| crystal | space group | system | functional | atomic volume [Å³/atom] | measured |
|---|---|---|---|---|---|
| D022 TaNi3 | I4/mmm | +2.4% biaxial strain in the (100) plane | r²SCAN-L | 12.5 | unstrained TaNi3 (I4/mmm): volume 12.26 Å³/atom (diffraction) |